Calculated properties

formula; symmetry; system; method; remark; result; measured
yttrium titanium fluoride YTiF6; Immm; -; r2SCAN+U and HSE06; has imaginary modes; maximum polar LO phonon wavenumber 655 cm^-1; -
barium zinc bismuth phosphide Ba2ZnBiP; P2_1/m; mobile electrons; r2SCAN + spin-orbit coupling; The undoped crystal's own electrons and holes change the coefficient by 10 μV/K or more up to 10¹⁹ per cm³ at 600 K and up to 10²⁰ at 900 K, and the second set's often at heavier doping and lower temperature too. Those values, of which some even have their sign reversed, hang on the gap, and on giving electrons and holes the same relaxation time. r2SCAN usually makes a gap too narrow. HSE06 gives these bands a gap of 0.64 eV; "max. power factor/τ (T = 300 K) 17 ×10¹⁰ W/(m K² s); max. power factor/τ (T = 600 K) 37 ×10¹⁰ W/(m K² s); max. power factor/τ (T = 900 K) 51 ×10¹⁰ W/(m K² s)"; -
monoclinic AlNbO4; C2/m; calculated at 300 K; DFT (r2SCAN); -; "κ_lat 17 W/m-K; isotopically pure lattice thermal conductivity 17 W/m-K; κL at 100 nm grain size 9.1 W/m-K; lattice thermal diffusivity 6.9 mm²/s; CV 2.47 MJ/(m³ K); heat-capacity-weighted anharmonic linewidth (% of frequency) 1.3"; thermal conductivity 2 W/(m K) (polycrystal, 90.6% dense, 298 K, laser flash with DSC heat capacity)
lithium rhodium silicide LiRh2Si2; P4/mbm; -; r2SCAN + spin-orbit coupling; The undoped crystal's own electrons and holes change the coefficient by 10 μV/K or more up to 10²¹ per cm³ at 300 K, up to 10²¹ at 600 K and up to 10²¹ at 900 K, and the second set's often at heavier doping and lower temperature too. Those values hang on the overlap, and on giving electrons and holes the same relaxation time. HSE06 gives these bands no gap; "a-axis electrical conductivity per relaxation time σ/τ of the undoped material at room temperature 340 ×10¹⁸ per Ω m s; a-axis electrical conductivity per relaxation time σ/τ of the undoped material at 600 K 350 ×10¹⁸ per Ω m s; a-axis electrical conductivity per relaxation time σ/τ of the undoped material at 900 K 350 ×10¹⁸ per Ω m s; ratio of c-axis electrical conductivity to relaxation time at room temperature without doping 410 ×10¹⁸ per Ω m s; ratio of c-axis electrical conductivity to relaxation time at 600 K without doping 410 ×10¹⁸ per Ω m s; ratio of c-axis electrical conductivity to relaxation time at 900 K without doping 410 ×10¹⁸ per Ω m s"; -
CaPd2P2; I4/mmm; -; DFT (r2SCAN); -; "dω_max/dP 9.2 cm-1/GPa; −d ln ω_max/d ln V 2.44; minimum Grüneisen coefficient of vibrational modes with wavenumbers of at least 50 cm-1 1.64; bulk modulus 121 GPa"; -
barium iron indium oxide Ba2FeInO5; Cmc2_1; calculated at 300 K; r2SCAN+U; -; "median group velocity vg of the heat carriers in the direction of maximum thermal conductivity 1.7 km/s; median relaxation time τ of the heat carriers in the direction of maximum thermal conductivity 5.4 ps"; -
triclinic BiTaO4; -; holes; HSE06 + spin-orbit coupling; -; "S at carrier concentration 1e+18 cm⁻³ and T = 600 K 663 uV/K; S at carrier concentration 1e+19 cm⁻³ and T = 600 K 464 uV/K; S at carrier concentration 1e+20 cm⁻³ and T = 600 K 267 uV/K; S at carrier concentration 1e+21 cm⁻³ and T = 600 K 86 uV/K"; -
RbCrSe2; R3m; at 300 K; DFT (r2SCAN); -; "frequency at which the normalised accumulated lattice thermal conductivity reaches 50% 61 cm^-1; frequency at which the normalised accumulated lattice thermal conductivity reaches 90% 130 cm^-1"; -